PBE run on HgAlInTe2Se2 (C2) (remark: without LO-TO splitting) finished: highest phonon wavenumber at q = 0 (without LO–TO splitting) = 324 1/cm
PBE run on Sn2SbI (No. 123) (remark: without LO-TO splitting) finished: highest phonon wavenumber at q = 0 (without LO–TO splitting) = 111 1/cm
PET-OMat-S (machine-learned potential) run on Cd2STe (P-4m2), +1% biaxial strain in the (110) plane (remark: without LO-TO splitting) finished: highest phonon wavenumber at q = 0 (without LO–TO splitting) = 219 1/cm
PET-OMat-S (machine-learned potential) run on SmTe (P63/mmc), started as NiAs type (remark: without LO-TO splitting) finished: highest phonon wavenumber at q = 0 (without LO–TO splitting) = 140 1/cm
PBEsol run on KLaZr2O6 (No. 25) (remark: without LO-TO splitting) finished: highest phonon wavenumber at q = 0 (without LO–TO splitting) = 747 1/cm
MACE-MPA-0 (machine-learned potential) run on LaSO (No. 64), -0.75% uniaxial strain along [100] (remark: without LO-TO splitting) finished: highest phonon wavenumber at q = 0 (without LO–TO splitting) = 469 1/cm; vs observed: unstrained LaSO (Cmce): highest zone-centre phonon = 498 cm⁻¹ (powder, Raman)
PET-OMat-S (machine-learned potential) run on SrAlSn (P-6m2), on the lattice of SrAlGe (remark: without LO-TO splitting) finished: highest phonon wavenumber at q = 0 (without LO–TO splitting) = 406 1/cm
PBE run on fluorite-type PtGa2, +0.8% biaxial strain in the (001) plane (remark: without LO-TO splitting) finished: highest phonon wavenumber at q = 0 (without LO–TO splitting) = 167 1/cm
PET-OMat-S (machine-learned potential) run on NiPdSi (No. 216) (remark: without LO-TO splitting) finished: highest phonon wavenumber at q = 0 (without LO–TO splitting) = 344 1/cm
PET-OMAD-S (machine-learned potential) run on CuSnO2, sheet, +2.25% biaxial strain in its plane (remark: without LO-TO splitting) finished: highest phonon wavenumber at q = 0 (without LO–TO splitting) = 493 1/cm
MACE-MPA-0 (machine-learned potential) run on AlB2-type HfB2 (P6/mmm), +2.4% biaxial strain in the (0001) plane, other dimensions held (remark: without LO-TO splitting) finished: highest phonon wavenumber at q = 0 (without LO–TO splitting) = 667 1/cm
rev-vdW-DF2 run on ZrOS (No. 156) (remark: without LO-TO splitting) finished: highest phonon wavenumber at q = 0 (without LO–TO splitting) = 412 1/cm
PET-OMat-S (machine-learned potential) run on rutile SnO2 (P42/mnm), +1.5% biaxial strain in the (001) plane (remark: without LO-TO splitting) finished: highest phonon wavenumber at q = 0 (without LO–TO splitting) = 679 1/cm; vs observed: unstrained SnO2 (rutile, P42/mnm): highest zone-centre phonon = 776 cm⁻¹ (B2g Raman)
PET-OMat-S (machine-learned potential) run on K4PtPdC4 (No. 164) (remark: without LO-TO splitting) finished: highest phonon wavenumber at q = 0 (without LO–TO splitting) = 1814 1/cm
PBE run on Al2NP (No. 160), -1.5% uniaxial strain along [0001] (remark: without LO-TO splitting) finished: highest phonon wavenumber at q = 0 (without LO–TO splitting) = 648 1/cm
MACE-MPA-0 (machine-learned potential) run on NiSi (No. 59) (remark: doubtful; without LO-TO splitting) finished: highest phonon wavenumber at q = 0 (without LO–TO splitting) = 346 1/cm; vs observed: NiSi (Pnma): highest zone-centre phonon = 398 cm⁻¹ (film, Raman scattering at room temperature)
PET-OMat-S (machine-learned potential) run on Zr3W2Si3 (No. 193) (remark: without LO-TO splitting) finished: highest phonon wavenumber at q = 0 (without LO–TO splitting) = 381 1/cm
PBE+D3(BJ) run on Sb2Se2Te (No. 160), +3% biaxial strain in the (0001) plane, other dimensions held (remark: without LO-TO splitting) finished: highest phonon wavenumber at q = 0 (without LO–TO splitting) = 179 1/cm
CHGNet 0.3.0 (machine-learned potential) run on B2 HfRu (No. 221) (remark: without LO-TO splitting) finished: highest phonon wavenumber at q = 0 (without LO–TO splitting) = 36 1/cm
MACE-MPA-0 (machine-learned potential) run on Sn2GeSi (P-4m2) (remark: without LO-TO splitting) finished: highest phonon wavenumber at q = 0 (without LO–TO splitting) = 295 1/cm
PET-MAD-S 1.6 (machine-learned potential) run on ordered AlP0.75As0.25 (No. 160) (remark: without LO-TO splitting) finished: highest phonon wavenumber at q = 0 (without LO–TO splitting) = 467 1/cm
PBEsol run on cubic perovskite LaAlO3, -1% biaxial strain in the (111) plane (remark: without LO-TO splitting) finished: highest phonon wavenumber at q = 0 (without LO–TO splitting) = 699 1/cm
PBEsol run on AlAgCu2 (No. 164) (remark: without LO-TO splitting) finished: highest phonon wavenumber at q = 0 (without LO–TO splitting) = 321 1/cm
PBE run on BiGa2N3 (No. 156), on the lattice of InGa2N3 (remark: without LO-TO splitting) finished: highest phonon wavenumber at q = 0 (without LO–TO splitting) = 725 1/cm
PBEsol run on LaTiO2Se (P4/mmm) (remark: without LO-TO splitting) finished: highest phonon wavenumber at q = 0 (without LO–TO splitting) = 407 1/cm
Stillinger-Weber (force field) run on ordered Cd0.2Hg0.8Te (No. 119) (remark: without LO-TO splitting) finished: highest phonon wavenumber at q = 0 (without LO–TO splitting) = 193 1/cm; vs observed: Cd0.2Hg0.8Te (alloy, F-43m): highest zone-centre phonon = 154.2 cm⁻¹ (film, 30 K, far-infrared reflectivity)
rev-vdW-DF2 run on FeBr2 (No. 136) (remark: not the ground state; without LO-TO splitting) finished: highest phonon wavenumber at q = 0 (without LO–TO splitting) = 193 1/cm
MACE-MPA-0 (machine-learned potential) run on Cd5HgTe6 (No. 164) (remark: without LO-TO splitting) finished: highest phonon wavenumber at q = 0 (without LO–TO splitting) = 96 1/cm
PBE+D3(BJ) run on LiH2N (I-4) (remark: without LO-TO splitting) finished: highest phonon wavenumber at q = 0 (without LO–TO splitting) = 3425 1/cm; vs observed: highest zone-centre phonon = 3324 cm⁻¹ (tetragonal lithium amide, powder, Raman microscopy)
PBE run on BSb, 2D sheet (remark: without LO-TO splitting) finished: highest phonon wavenumber at q = 0 (without LO–TO splitting) = 704 1/cm
PBE run on Al2CS (No. 160) (remark: without LO-TO splitting) finished: highest phonon wavenumber at q = 0 (without LO–TO splitting) = 719 1/cm
MACE-MPA-0+D3(BJ) (machine-learned potential) run on LuGaO3 (No. 194), -2.4% uniaxial strain along [1-100] (remark: without LO-TO splitting) finished: highest phonon wavenumber at q = 0 (without LO–TO splitting) = 678 1/cm